ZnGeN2 in #160; DFT-PBE; bulk modulus K 145 GPa
CdZnCl4 (cadmium zinc chloride) in #12; PET-OMAD-S+D3(BJ) (machine-learned potential); bulk modulus K 28 GPa
Al3As2Sb in #119; PET-OMAD-S (machine-learned potential); bulk modulus K 60 GPa
WNbO4 in P-421m; CHGNet 0.3.0 (machine-learned potential) (remark: doubtful: it relaxed to a cell whose proportions differ from the given one's by over 8%); bulk modulus K 166 GPa
Re3Mn3In2C2 (rhenium manganese indium carbide) in #115; PET-OMat-S (machine-learned potential) (remark: not the ground state); bulk modulus K 146 GPa
Sn3N4 in P31c; MACE-MPA-0 (machine-learned potential); bulk modulus K 112 GPa [expt.: Sn3N4 (γ, spinel, Fd-3m): bulk modulus = 149 GPa (equation of state)]
Ga3PAs2 in #119; DFT (LDA); bulk modulus K 79 GPa
zincblende BP in #216; AM05; bulk modulus K 158 GPa [expt.: bulk modulus = 169 GPa]
Al-Ag compound AlAg in #123; EAM (force field); bulk modulus K 93 GPa
PtNi3GeSi3 in Pm; SevenNet-l3i5 (machine-learned potential); bulk modulus K 156 GPa
MnZn2Te3 in Cm; PET-OMat-S (machine-learned potential); bulk modulus K 41 GPa
PtS in P42/mmc; DFT-r2SCAN; bulk modulus K 144 GPa
SnTe (tin telluride) in #225, on the lattice of GeTe; DFT-r2SCAN; bulk modulus K 96 GPa [expt.: unstrained SnTe (cubic, Fm-3m): bulk modulus = 43.3 GPa (single crystal, 250 K, from single-crystal elastic constants)]
ScIn3O6 (scandium indium oxide) in #164; MACE-MPA-0 (machine-learned potential); bulk modulus K 147 GPa
Y2Sc2AlInAs6 in #10; MACE-MPA-0 (machine-learned potential); bulk modulus K 76 GPa
Sc3GaC in Pm-3m, on the lattice of Sc3SnC; DFT-PBEsol; bulk modulus K 96 GPa
CdTiO2Se in #123; MACE-MPA-0 (machine-learned potential); bulk modulus K 97 GPa
W3CP2 in #155, on the lattice of Ta3CP2; PET-OMat-S (machine-learned potential); bulk modulus K 172 GPa
Sc3InAlN5 (scandium indium aluminum nitride) in #15; PET-OMat-S (machine-learned potential); bulk modulus K 197 GPa
Ba2SrSn3O9 in Cmmm; MACE-MPA-0 (machine-learned potential); bulk modulus K 134 GPa
CdZn5Se6 in P3m1; DFT (LDA); bulk modulus K 68 GPa
Al8P3NAs4 in R3m; GFN1-xTB (tight binding); bulk modulus K 69 GPa
CdSc2O4 (cadmium scandium oxide) in #82; SevenNet-l3i5 (machine-learned potential); bulk modulus K 68 GPa
TiCo in Pm-3m; DFT-PBE (remark: not the ground state); bulk modulus K 165 GPa [expt.: bulk modulus = 154 GPa]
In2SeS in R3m; PET-MAD-S 1.6+D3(BJ) (machine-learned potential); bulk modulus K 31 GPa
Sn2GeSeTe2 in #164; PET-MAD-S 1.6 (machine-learned potential); bulk modulus K 43 GPa
Ru4GeSi3 in #146; SevenNet-l3i5 (machine-learned potential); bulk modulus K 136 GPa
SnGe2S3 in #164; SevenNet-l3i5 (machine-learned potential); bulk modulus K 59 GPa
WZ InP; GFN1-xTB (tight binding); bulk modulus K 68 GPa [expt.: InP (zincblende, F-43m): bulk modulus = 71.1 GPa (ultrasonic)]
2H-WTe2 in P63/mmc; rev-vdW-DF2; bulk modulus K 40 GPa
Fe-Au-Ni compound FeAu2Ni in #123; EAM (force field); bulk modulus K 146 GPa
Na-Li-Hg compound NaLiHg in #187; SevenNet-0 (machine-learned potential); bulk modulus K 13 GPa